DFT results

trigonal MoWSe2Te2 (No. 156), neutral molybdenum monovacancy, 24-atom host supercell, chemical potentials taken from the elemental phases by RPBE (remark: doubtful: it includes the strain energy of another functional's geometry) -> E_form 3.59 eV
hexagonal RuMoN2(11-20) (No. 194), 4.3 Å thin film by DFT-PBEsol -> workfunction 4.38 eV
orthorhombic boron nitride (No. 42) by DFT (LDA) -> calculated direct band gap 4.389 eV; vs experiment: BN (hexagonal (h-BN), P63/mmc): smallest direct gap = 6.45 eV (film, doped, 300 K, photocurrent excitation spectroscopy)
chi-Co3W by DFT-PBE -> near-Fermi-level density of states (DOS, window half-width ≈ 0.2 eV) 0.652 states/eV per atom, degree of spin polarisation around EF -16.94 %, largest local spin magnetic moment μ_spin 0.392 μ_B
trigonal Pb2Al2La(10-11) (No. 164), 7.3 Å thin film by DFT-PBE -> near-Fermi-level density of states (DOS, window half-width ≈ 0.2 eV) 0.538 states/eV per atom
trigonal Ga3Ni2(0001) (No. 164), 9.8 Å thin film by DFT-PBE -> surface energy per unit area 1.34 J m⁻²
Ge3Si (P63mc), (10-10) surface, 3.4 Å film, hydrogen-capped by hybrid DFT (HSE06) -> calculated direct band gap 2.580 eV
tetragonal Co4Rh (No. 87) by DFT-PBEsol -> net magnetic moment μ 1.49 Bohr magnetons per atom
D022 NbPd3 (I4/mmm), (100) surface, 3.9 Å film by DFT-PBEsol -> surface energy per unit area 2.33 J m⁻²
TiSi2-type titanium digermanide(010), 6.4 Å thin film by DFT-PBE -> workfunction 4.68 eV
GeSi3 (C2), neutral Si-on-Ge antisite, 24-atom cell, Si-rich by DFT (LDA) (remark: doubtful: it includes the strain energy of another functional's geometry) -> E_form 0.51 eV
cubic InAl3N4 (No. 221) by DFT-PBEsol -> highest Gamma-point phonon wavenumber of the calculated cell 736.1 cm-1, enthalpy of mixing ΔH_mix from the Fm-3m end members AlN and InN 255.5 meV atom⁻¹
orthorhombic GaCuCoAs (No. 31) by DFT-PBEsol -> near-Fermi-level density of states (DOS, window half-width ≈ 0.4 eV) 0.451 states/eV per atom
orthorhombic Ta2ZrC3(001) (No. 71), 9.6 Å thin film by DFT-PBE -> mean nearest-neighbor separation 2.215 Å, slab thickness between the outermost nuclei 8.146 Å, closest atom–atom distance 2.126 Å
trigonal ZnMgO2(11-20) (No. 156), 4.9 Å thin film by PBE0@PBE -> calculated band gap Eg 4.64 eV; vs experiment: Mg0.5Zn0.5O (alloy): band gap = 4.5 eV (film)
AlB4As5 (R3m), (11-20) surface, 5.3 Å film by PET-OMat-S (machine-learned potential) -> surface energy per unit area 1.00 J m⁻²
chalcopyrite AISe(110) (No. 122), 4.3 Å thin film by DFT-PBEsol -> surface energy per unit area 0.30 J m⁻²
orthorhombic GaInS2Te(010) (No. 44), 15.0 Å thin film by DFT (r2SCAN) -> electron affinity 3.37 eV
RhGe (P63mc), (11-20) surface, 3.7 Å film by DFT-PBE -> mean nearest-neighbor separation 2.461 Å, slab thickness between the outermost nuclei 1.401 Å, closest atom–atom distance 2.461 Å
CdI2-type magnesium dibromide, nanosheet, thickness of 4 layers by DFT-PBE -> electron affinity 2.72 eV
Mg2SnSiN4 (I-4), neutral Si-on-Sn antisite, 40-atom cell by HSE06@PBE -> calculated largest energy gap near the Fermi level 3.346 eV, calculated ε(lowest unoccupied) − ε(highest occupied) 3.346 eV
trigonal AlGa2As3 (No. 156) by DFT-PBEsol -> lattice parameter a 4.025 Å, c-axis lattice parameter 9.837 Å
ZrTiN2 (P4/mmm), (110) surface, 4.4 Å film by vdW-DF -> near-Fermi-level density of states (DOS, window half-width ≈ 0.2 eV) 0.516 states/eV per atom
rhombohedral Co9WTa2(0001) (No. 166), 6.1 Å thin film by DFT-PBEsol -> workfunction 5.09 eV